DFT results

compound, space group, case, experiment, method, remark, result
Ni4CuAu, P-3m1, 1 + 1 superlattice, -, OFR2, -, theoretical band gap 0.0 eV
MgFePd2 intermetallic, Pmmm, -, -, DFT-PBEsol, not the ground state, formation energy -0.3 eV per atom
Nb4Mn3Fe intermetallic, Pmmm, -, -, DFT-PBEsol, -, lattice constant a 3.032 Å; lattice constant b 4.278 Å; lattice constant c 8.532 Å; density 8.888 g/cm³; mean distance to the nearest neighbour 2.612 Å; mean distance from Nb to its 8 nearest neighbours 2.619 Å
AuInGeSe4, I-4, -, -, PBE0, -, theoretical band gap 1.8 eV
Mn2SSe2, -, "sheet, bilayer, parallel stacking, Se over S", -, PBEsol+DMFT, -, theoretical band gap 0.0 eV
BaGaSnH (barium gallium tin hydride), P3m1, -, -, DFT-r2SCAN, -, hole mass (harmonic mean over directions) 0.069 m_e
fluorite-type platinum dialuminide, Fm-3m, -, volume = 17.20 Å³/atom (diffraction), DFT-PBEsol, -, volume 17 Å³ per atom
gadolinium arsenate, I4_1/amd, -, -, HISS, -, electron effective mass 0.45 electron masses
chalcopyrite MgSiAs2, I-42d, -, band gap = 1.83 eV, DFT-r2SCAN, -, theoretical band gap 1.5 eV
Ti2CoAl2 intermetallic, I4mm, -, -, GAM, -, volume 14 Å³ per atom
B19 WIr, -, -, "a = 4.452, b = 2.76, c = 4.811 Å (diffraction, on the paper's own axes)", DFT-r2SCAN, -, lattice constant a 4.462 Å; lattice constant b 2.772 Å; lattice constant c 4.835 Å; density 20.88 g/cm³; mean distance to the nearest neighbour 2.726 Å; mean distance from Ir to its 12 nearest neighbours 2.768 Å
SnPbTe2 (tin lead telluride), P-6m2, "superlattice, 4/4 stacking", -, DFT-PBEsol, -, volume 33 Å³ per atom